wurtzite AlSb (P63mc) by r2SCAN+D3(BJ) → cell volume per atom 29.0 Å3/atom [lab value: AlSb (F-43m): volume 28.86 Å³/atom (diffraction)]
NbMo5N6 (C2/m), -3% uniaxial strain along [001] by PBEsol → cell volume per atom 9.8 Å3/atom